First-principles data

Compound & Symmetry & System & measured & Theory & Remark & Average volume per atom [Å³/atom] \\
\hline
molybdenum(III) sulfide (Mo$_{2}$S$_{3}$) & P2$_{1}$/m & +2.4% (100) biaxial strain & unstrained Mo2S3 (P21/m): volume 16.48 Å³/atom (diffraction) & PET-OMat-S (machine-learned potential) & - & 17.2 \\
AlGaSb$_{2}$ & R3m & - & - & DFT-PBEsol & - & 29.0 \\
hcp elemental cadmium & P6$_{3}$/mmc & - & volume 21.59 Å³/atom (diffraction) & DFT-PBEsol & - & 21.2 \\
Cu2In2SSe3 & C2 & +3% biaxial strain in the (100) plane & - & DFT (LDA) & - & 23.0 \\
SiSn & Pmma & +0.75% (001) biaxial strain & - & GFN1-xTB (tight binding) & - & 27.0 \\
TaTiSe$_{2}$Te$_{2}$ & Pm & - & - & optB88-vdW & doubtful: it relaxed to a cell whose proportions differ from the given one's by over 8% & 26.1 \\
WSSe & P-6m2 & - & - & PBE+D3(BJ) & - & 18.6 \\
Ga$_{2}$Ca & P6$_{3}$/mmc & - & - & DFT-r2SCAN & - & 21.0 \\
NbTaCN & P6$_{3}$mc & +0.8% (0001) biaxial strain & - & DFT-PBEsol & - & 11.1 \\
Cu$_{2}$GePBi & P4mm & - & - & PET-MAD-S 1.6 (machine-learned potential) & - & 19.9 \\
strontium acetylide-II & C2/c & - & volume 19.25 Å³/atom (diffraction) & DFT-PBE & - & 19.6 \\
cinnabar-type cadmium(II) telluride & P3$_{2}$21 & - & CdTe (F-43m): volume 34.01 Å³/atom (diffraction) & PBE+D4 & - & 30.4 \\
GaB5N5P & P3m1 & - & - & rev-vdW-DF2 & - & 9.3 \\
TaLa$_{2}$KO$_{6}$ & P2$_{1}$/c & - & - & MACE-MPA-0 (machine-learned potential) & doubtful & 16.6 \\
Bi$_{2}$CdGd & P6/mmm & - & - & PBE+U & - & 30.7 \\
CoFeB$_{2}$ & Pmn2$_{1}$ & - & - & SevenNet-0 (machine-learned potential) & - & 7.8 \\
Al$_{2}$InSb$_{3}$ & P3m1 & pressure: 4.5 GPa & - & DFT-r2SCAN & - & 29.1 \\
Ag$_{2}$FBr & Amm2 & - & - & PET-MAD-S 1.6 (machine-learned potential) & - & 19.7 \\
Ta2VNb3C6 & C2/m & +1.5% biaxial strain in the (100) plane & - & DFT-PBEsol & - & 10.9 \\
Si$_{5}$C$_{4}$Sn & R3m & pressure: 15 GPa & - & DFT-PBEsol & - & 11.4 \\
MoIrO$_{5}$ & Amm2 & - & - & DFT-PBEsol & - & 12.9 \\
Fe2CoNi & Cm & at 5 GPa & - & EAM (force field) & - & 11.0 \\
Sn$_{4}$RuMg & I4/mcm & +2.4% (001) biaxial strain & unstrained Sn4RuMg (I4/mcm): volume 21.21 Å³/atom (diffraction) & DFT-PBE & - & 23.1 \\
Ti2VCu3 & P3m1 & - & - & PET-MAD-S 1.6 (machine-learned potential) & - & 13.6 \\